Within PBE+D3(BJ), Si<sub>5</sub>C<sub>3</sub>Ge<sub>2</sub> (Cm, monoclinic) is found to have a density of states within about 0.4 eV of the Fermi energy of 0.155 states/eV per atom.

Within PBEsol, Mg<sub>2</sub>CdZn<sub>3</sub>O<sub>6</sub> (Cm, monoclinic) is found to have a bulk modulus K of 127 GPa.

An iron substitutional on palladium (Fe<sub>Pd</sub>) in LiPd<sub>2</sub>Cu (Fm-3m, cubic) (substitution level 1/16) was studied in PBE, where its energy of substitution equals 1.1 eV.

Within PBEsol, a tantalum substitutional on niobium (Ta<sub>Nb</sub>) (site 1 of 3) in WNb<sub>3</sub> (Pmmm, orthorhombic) (4.17% tantalum-substituted, -0.8% equibiaxial strain in (100) ∥ cubic {110}) is found to have a density of states within about 0.4 eV of the Fermi energy of 0.983 states/eV per atom.

L10 PdNi was studied in PBEsol (remark: without LO-TO splitting), where its top zone-centre optical mode equals 256 cm^-1.

Within PBE, beta-GaAlO<sub>3</sub>(100) surface (thickness t = 11.8 Å) is found to have an IP of 6.8 eV.

Within PBEsol, L12-ordered Au<sub>3</sub>Ag(111) surface (thickness t = 9.4 Å) is found to have a calculated VBM–CBM gap of 0.0 eV.

MnCo<sub>3</sub>B<sub>4</sub> (Pm, monoclinic) was studied in SevenNet-0 (machine-learned potential), where its arithmetic mean of the Voigt and Reuss shear moduli equals 91.24 GPa, its Young's modulus (Voigt–Reuss–Hill average) equals 248.1 GPa, its ω<sub>max</sub>(Γ) of the simulation cell equals 689.5 cm^-1, its energy relative to the composition-weighted average of CoB and MnB in their Pnma forms equals 18.78 meV atom⁻¹, its Poisson's ratio (Voigt–Reuss–Hill average) equals 0.359 and its polycrystalline longitudinal sound velocity equals 7.563 km s⁻¹.

Within r²SCAN, the (100) surface of LaRhSi3 (I4mm) (6.4 Å film) is found to have a vacuum work function of 3.9 eV.

Within PBE, chalcopyrite copper gallium diselenide (I-42d, tetragonal) is found to have a cell length a of 5.693 Å and a c of 11.27 Å. As measured, CuGaSe2 (I-42d) has a = 5.612 Å.

Within r²SCAN, Hf<sub>2</sub>ZrS<sub>4</sub>Te<sub>2</sub> (C2/m, monoclinic) (remark: doubtful: it includes the strain energy of another functional's geometry) is found to have a formation energy of -1.5 eV/atom.

Within PBEsol, the (0001) surface of Li3Ga2 (R-3m) (4.6 Å film) is found to have a nearest-neighbor distance averaged over all atoms of 2.597 Å, an extent of the slab's atomic coordinates along the surface normal of 4.000 Å and a shortest interatomic distance d<sub>min</sub> of 2.582 Å.